First-principles data

Zr2Cu2Si2AsP (space group P4mm) by PET-OMat-S (machine-learned potential) → lowest optical phonon at the zone centre (negative if imaginary) 100.6 cm⁻¹
BaCdOSe (space group P6_3mc), +0.75% biaxial strain parallel to (0001) by DFT (LDA) → energy relative to the unstrained cell 0.877 meV/atom, mean in-plane stress, positive in tension 0.789 GPa
Ag2BaMgO8V2 (space group P-3) by DFT-PBEsol → calculated band gap 2.76 eV
Sc6Pd3Li2Ag (space group Immm) by r2SCAN+D3(BJ)-ATM → energy of formation -0.51 eV per atom
MoPdZr2 (space group P4/mmm) by DFT-r2SCAN → energy of formation -0.42 eV per atom
Ag2GeSeTe (space group P2_1/m) by LAK (remark: doubtful: the gap is so narrow that the bands may be crossed or inverted) → calculated smallest direct gap 0.490 eV
Sb4AlNAs4 (space group I-4), +1% uniaxial strain along [110] by DFT (LDA) → lowest optical phonon at the zone centre (negative if imaginary) 52.28 cm⁻¹
HfTaSe2Te2 (space group P2/m) by r2SCAN+D3(BJ) → lowest optical phonon at the zone centre (negative if imaginary) 73.06 cm⁻¹
GaNbO4 (space group F-43m) by DFT-PBEsol (remark: without LO-TO splitting) → top optical phonon 1017 cm⁻¹
Cu2NiSc3 (space group P4/mmm) by DFT-PBEsol (remark: without LO-TO splitting) → top optical phonon 248 cm⁻¹
Ca3PbS6Sn2 (space group C2/m) by DFT-r2SCAN (remark: without LO-TO splitting) → top optical phonon 234 cm⁻¹
Hf3Zr (space group Pm-3m) by DFT-r2SCAN → density 11.46 g/cm³, mean distance to the nearest neighbour 3.178 Å, lattice constant a 4.495 Å, mean distance from the Hf site to its 12 nearest neighbours 3.178 Å
Cu2Pt (space group I4/mmm) by DFT-r2SCAN → density of states within about 0.2 eV of the Fermi level 0.346 states/eV per atom, mean Fermi velocity 8.429 10⁵ m/s, Drude plasma energy (mean over directions) 7.244 eV, Drude plasma energy (in the basal plane) 7.473 eV, Drude plasma energy (along c) 6.762 eV, resistivity times mean free path, ρλ (mean over directions) 8.184 10⁻¹⁶ Ω m²
Li2GeI4 (space group C2/m) by SCAN → energy of formation -1.03 eV per atom
1T-PdSe2 (space group P-3m1), 15 GPa by HSE12s → volume 17.0 Å³ per atom [lab value: PdSe2 (Pbca) at ambient pressure: volume 21.20 Å³/atom (diffraction)]
CoFe2Ir6 (space group P-31m) by DFT-HSE06 (remark: doubtful) → volume 13.6 Å³ per atom
Al4N2PSb (space group Pm) by DFT-PBEsol → volume 15.4 Å³ per atom
AuIrSe2 (space group R-3m) by DFT-HSE06 → energy of formation -0.39 eV per atom
Cd4MgO5 (space group I-4) by TASK → mean electron mass 0.24 electron masses
Ag2CuIn (space group Pmm2) by MACE-MPA-0 (machine-learned potential) (remark: doubtful: it relaxed to a cell whose proportions differ from the given one's by over 8%) → lowest optical phonon at the zone centre (negative if imaginary) 80.83 cm⁻¹
LiOsPbV (space group F-43m) by PBE0 → calculated band gap 1.39 eV
AlGa3NSb3 (space group Pmm2) by DFT-PBEsol → volume 22.7 Å³ per atom
AuInPd2 (space group P4/mmm) by DFT-r2SCAN → lattice constant a 4.144 Å, lattice constant c 3.886 Å, density 13.05 g/cm³, mean distance to the nearest neighbour 2.841 Å
CuGaAl (space group F-43m) by TPSS → energy of formation -0.10 eV per atom